Crystal; Symmetry; System; observed; Functional; Remark; Result
ordered GeS0.5Se0.5; -; isolated sheet, +1% uniaxial strain along the shortest lattice vector; -; rev-vdW-DF2; -; IP 4.61 eV
Bi3SbTe6; -; isolated sheet, +0.5% uniaxial strain along the shortest lattice vector; -; HSE06@PBE; -; CBM depth below vacuum 4.30 eV
Ba3LaBi2; Immm; -; -; MACE-MPA-0 (machine-learned potential); without LO-TO splitting; highest phonon wavenumber at q = 0 (without LO–TO splitting) 84 cm⁻¹
Fe2Mo; P6_3/mmc, no. 194; -1% [11-20] uniaxial strain; -; EAM (force field); -; "elastic strain energy 1.041 meV/atom; tension-positive uniaxial stress -2.544 GPa"
Sr2HfPbO6; P4/mmm, no. 123; -; -; SevenNet-l3i5+D3(BJ) (machine-learned potential); -; ΔH_f -2.59 eV/atom
ZrTiSi2; P21/m; +1% biaxial strain in the (100) plane; -; PET-OMat-S (machine-learned potential); -; atomic volume 16.7 Å3/atom
PbBr2; -; isolated sheet; -; LDA; -; mean 2D Young's modulus 14.18 N/m
ordered Sn0.2Si0.8C; R3m, no. 160; ε_biax = +0.75% in the (10-10) plane; -; PBE+D3(BJ); -; CBM effective mass 0.37 m0
PtNiSi2; Pmn2_1, no. 31; P = 3 GPa; -; PBEsol; -; average DOS within approximately ±0.2 eV of the Fermi level 0.273 states/eV per atom
ordered PbTe0.5S0.5; P4/mmm, no. 123; -; -; PBEsol; -; bulk modulus 50 GPa
SnScSbS4; I-4m2, no. 119; -; -; PET-OMAD-S (machine-learned potential); without LO-TO splitting; highest phonon wavenumber at q = 0 (without LO–TO splitting) 308 cm⁻¹
TiSiC2; P3m1, no. 156; ε_biax = +1% in the (0001) plane; -; PBE0; -; computed direct gap E_g,dir 2.360 eV
TaTiSi2; Cmmm, no. 65; -; -; LAK; -; "average DOS within approximately ±0.2 eV of the Fermi level 0.474 states/eV per atom; average Fermi velocity 4.714 10⁵ m/s"
VPtS2Se2; -; isolated sheet, at the lattice parameters of SnPtS2Se2; -; PBEsol; -; "⟨d_NN⟩ 2.443 Å; thickness t measured between outermost atomic centres 2.830 Å; average of the 6 shortest interatomic distances from the V site 2.492 Å"
Rb2AgSbI6; P4/mmm, no. 123; -; -; PBEsol; -; "a 5.888 Å; length of lattice vector c 12.00 Å; volumetric mass density 4.638 g/cc; ⟨d_NN⟩ 3.128 Å"
BaSrHfZrO6; P4/nmm, no. 129; -; -; SevenNet-0 (machine-learned potential); -; atomic volume 14.8 Å3/atom
AuAg2Sn3; Cmmm; -; -; LDA; -; atomic volume 20.4 Å3/atom
Mg5ZnS6; C2/m, no. 12; -; -; r2SCAN; -; computed energy gap 2.43 eV
InGaSeTe; Ima2, no. 46; ε_biax = -3.6% in the (001) plane; -; HSE06; -; computed direct gap E_g,dir 0.645 eV
LiCuMn4S8; F-43m, no. 216; -; -; r2SCAN; -; "average DOS within approximately ±0.4 eV of the Fermi level 0.391 states/eV per atom; spin polarisation in the vicinity of the Fermi level 69.56 %; largest local spin magnetic moment μ_spin 3.337 μ_B"
Ge2SbPTe5; P3m1, no. 156; -; -; rev-vdW-DF2; -; "volumetric mass density 6.147 g/cc; ⟨d_NN⟩ 2.931 Å; a 4.172 Å; length of lattice vector c 16.78 Å; average of the 6 shortest interatomic distances from the P site 2.880 Å"
TaS2; -; isolated sheet; -; r2SCAN; -; electron work function 5.09 eV
Cd2InGaO5; P63/mmc; -; -; PBE; doubtful: the gap is so narrow that the bands may be inverted; orientationally averaged effective hole mass (harmonic average) 5.438 m0
TiS2; -; sheet; -; MS2; -; IP 7.06 eV
EuNd2Pd5Sn5; C2/m; -; -; PBE+U; -; "a 17.68 Å; cell length b 4.630 Å; length of lattice vector c 14.49 Å; β (conventional cell) 99.80 deg"
Ga3AlN3P; Cm, no. 8; -3% [001] uniaxial strain; -; PBEsol; -; computed energy gap 0.00 eV
La4AgAuCu2Se8; P2; +1.5% uniaxial strain along [010]; -; PBEsol; -; atomic volume 23.5 Å3/atom
LaCuOSe; P4/nmm, no. 129; under biaxial strain of -1.5% in the (110) plane, other dimensions fixed; unstrained LaCuOSe (P4/nmm): band gap = 2.8 eV (powder, diffuse reflectance absorption edge); AM05; -; computed direct gap E_g,dir 1.653 eV
Ba2LaNbO6; C2/m; -1.6% biaxial strain in the (010) plane; -; SevenNet-0 (machine-learned potential); -; "elastic strain energy 5.657 meV/atom; average in-plane stress (σ_xx + σ_yy)/2 (tensile > 0) -3.493 GPa"
NaLiTaVO6; R3, no. 146; ε_biax = +1.2% in the (11-20) plane; -; PBE; -; orientationally averaged effective hole mass (harmonic average) 2.557 m0
ordered In0.5Ga0.5Sb; P3m1, no. 156; P = 2 GPa; -; PBEsol; -; atomic volume 30.2 Å3/atom
ordered Sc0.5Al0.5N; C2/m, no. 12; ε_biax = +0.8% in the (010) plane; -; LDA; -; "elastic strain energy 2.131 meV/atom; average in-plane stress (σ_xx + σ_yy)/2 (tensile > 0) 4.339 GPa"